Simulation summary

HSE06+D3 predicts that bcc tantalum has a θ_D of 279 K. As measured, Ta (Im-3m) has a Debye temperature of 230 K (calorimetric, low temperature).
PBE0 gives spinel mercury chromium selenide a θ_D of 253 K. When it is measured, the Debye temperature is 540 K (spinel, high temperature range).
PBE0 predicts that nickel orthotellurate (R3) has a θ_D of 561 K.
HSEsol predicts that In4Se3 (Pnnm) has a θ_D of 191 K. When it is measured, the Debye temperature is 198 K (from elastic constants, ultrasonic pulse-echo).
B3LYP predicts that rock-salt KCl (Fm-3m) has a θ_D of 233 K. Measurements on it find a Debye temperature of 230 K (sylvite).
DFT-HSE06 predicts that NaCl-type rubidium bromide has a θ_D of 137 K. Experimentally, it has a Debye temperature of 135 K (NaCl structure, 298 K, from Debye-Waller factors, X-ray/neutron diffraction or Mossbauer).
B3LYP gives LiYF4 (I41/a) a θ_D of 439 K.
r²SCAN0 gives rock-salt RbCl (Fm-3m) a θ_D of 176 K. When RbCl (Fm-3m) is measured, the Debye temperature is 165 K (calorimetric, limit T to 0 K).